DFT results

When ZnHg2S3 [Cc] is calculated with GGA-PBEsol, the enthalpy of formation is -0.40 eV per atom. We ran MACE-MPA-0 (machine-learned potential) on Zr2HfTi3O2 [Imm2] and found that its volume per atom is 15.6 Å^3/atom. We ran GGA-PBEsol on AlKSi [#187] and found that its bulk modulus is 34 GPa. We ran HSE on anti-NiAs-type NNb ((11-20) in-plane biaxial strain of +0.5%) and found that its volume per atom is 10.5 Å^3/atom. Measurements on unstrained NNb (P63/mmc) find a volume of 10.55 Å³/atom (diffraction). When BiIn [#129] (shear strain of +2.25% between the [100] and [001] directions) is calculated with HSEsol, the lowest zone-center optical phonon frequency (negative if imaginary) is 42.84 cm⁻¹. We ran GGA-PBEsol on EuGe2Ir2 [#139] (remark: without LO-TO splitting) and found that its ω_max(Γ) is 274 cm⁻¹. We ran GGA-PBEsol on AgCaGaSSe2 [#1] and found that its orientationally averaged effective hole mass (harmonic average) is 0.985 m0. When Al4Cu2Pt [#65] is calculated with rSCAN (remark: doubtful: it includes the strain energy of another functional's geometry), the enthalpy of formation is -0.51 eV per atom. When Al2GaIn3P6 [#25] is calculated with r²SCAN, the bulk modulus is 79 GPa. We ran GGA-PBEsol on C4Nb2TiW [#25] and found that its volume per atom is 10.9 Å^3/atom. We ran Stillinger-Weber (force field) on wurtzite CdS and found that its volume per atom is 24.8 Å^3/atom. Experimentally, it has a volume of 25.12 Å³/atom (diffraction). When CdGaSrZn2 [#107] is calculated with r²SCAN, the volume per atom is 21.8 Å^3/atom. When BaGaSnZn2 [#107] is calculated with GGA-PBEsol, the in-plane ρ_0 × λ (⊥ c) is 17.47 10⁻¹⁶ Ω m², the ρλ along the c-axis is 18.38 10⁻¹⁶ Ω m², the VRH Poisson's ratio is 0.271, the polycrystalline P-wave velocity is 3.720 km/s, the transverse wave speed c_T in a polycrystalline solid is 2.086 km/s and the θ_D^el is 243.2 K. We ran HSE on RuTi3 [#71] (at the lattice parameters of Zr3Ru) and found that its density of states within about 0.2 eV of the Fermi energy is 0.847 states/eV per atom and its Fermi velocity averaged over the Fermi surface is 2.252 10⁵ m/s. We ran PET-OMat-S (machine-learned potential) on GaMgYZn2 [#119] and found that its enthalpy of formation is -0.34 eV per atom. When WO3 [P21/c] is calculated with HISS, the volume per atom is 13.5 Å^3/atom. As measured, WO3 (P4/nmm) has a volume of 13.83 Å³/atom (diffraction).